First-principles data

At the DFT (r2SCAN) level, GeBi₂Se₂Te₂ (space group R-3m) (at 4 gigapascals) shows an average volume per atom of 26 Å³/atom.

According to HSE12, In₃Pt₃Sc₂Zr (space group Amm2) has an average volume per atom of 19 Å³/atom.

At the DFT (r2SCAN) level, θ-Al2Cu (space group I4/mcm) (-2.4% biaxial strain in the (100) plane) shows an average volume per atom of 14 Å³/atom. Measurements on unstrained Al2Cu (I4/mcm) find a volume of 14.96 Å³/atom (diffraction).

According to rVV10, C₆H₇BrO₃ (space group P1) has an average volume per atom of 10 Å³/atom.

At the DFT (r2SCAN) level, MnFe2Si (space group P42/mmc) shows an average volume per atom of 11 Å³/atom. When MnFe2Si (Fm-3m) is measured, the volume is 10.92 Å³/atom (diffraction).

At the DFT (r2SCAN) level, RaMgBiH (space group P3m1) shows an average volume per atom of 28 Å³/atom.

At the r²SCAN+D4 level, C₁₄H₁₀N₂ (space group P2₁/c) (at 0.5 gigapascals) shows an average volume per atom of 9 Å³/atom. In the lab, C14H10N2 (P21/c) at ambient pressure shows a volume of 9.51 Å³/atom (296 K, diffraction).

According to EAM (force field), Ni₇Pd (space group P-6m2) has an average volume per atom of 12 Å³/atom.

According to hybrid DFT (HSE06), Ag₄Pt₄ScY₃ (space group Cm) has an average volume per atom of 20 Å³/atom.

At the HSEsol level, full-Heusler FeCo₂Ge shows an average volume per atom of 11 Å³/atom.

At the DFT (PBEsol) level, Sn₂NiCu₄Ag (space group Pmm2) ([010] axis strained uniaxially by -1%) shows an average volume per atom of 14 Å³/atom.

At the DFT (r2SCAN) level, AgZrLaN (space group Cmcm) (ε_biax = -1% in the (100) plane) shows an average volume per atom of 19 Å³/atom.

According to DFT (r2SCAN), Pt₄Pd (space group C2/m) has an average volume per atom of 15 Å³/atom.

At the PET-MAD-S 1.6 (machine-learned potential) level, Ga₂Ag₂Se₃S (space group Fmm2) shows an average volume per atom of 21 Å³/atom.

According to DFT (PBEsol), Al₂In₃Sb₃As₂ (space group Cm) (at 0.5 gigapascals) has an average volume per atom of 29 Å³/atom.

At the PET-OMAD-S (machine-learned potential) level, Cu₂Pt₃ (space group R-3m) shows an average volume per atom of 14 Å³/atom.

At the DFT (r2SCAN) level, IrBa₂S₆ (space group Fm-3m) shows an average volume per atom of 23 Å³/atom.

According to SevenNet-0 (machine-learned potential), beta-tridymite SiO₂ (space group P6₃/mmc) has an average volume per atom of 17 Å³/atom. As measured, it has a volume of 15.23 Å³/atom (diffraction).

At the rev-vdW-DF2 level, SnGe₈C₇ (space group P3m1) shows an average volume per atom of 15 Å³/atom.

At the hybrid DFT (HSE06) level, CuCo₃TiTa (space group R3m) ([0001] axis strained uniaxially by +2.4%) shows an average volume per atom of 12 Å³/atom.

At the SCAN level, GaAuS₂ (space group I-42d) shows an average volume per atom of 21 Å³/atom.

According to DFT (r2SCAN), Cr2Fe5Pd3 (space group P2/m) (remark: doubtful) has an average volume per atom of 13 Å³/atom.

At the hybrid DFT (HSE06) level, Cu₂TlCsBr₄ (space group I222) shows an average volume per atom of 37 Å³/atom.

At the PET-MAD-S 1.6 (machine-learned potential) level, NbMoWPt2Si6 (space group P1) (P1 order with 0% unlike pairs) shows an average volume per atom of 14 Å³/atom.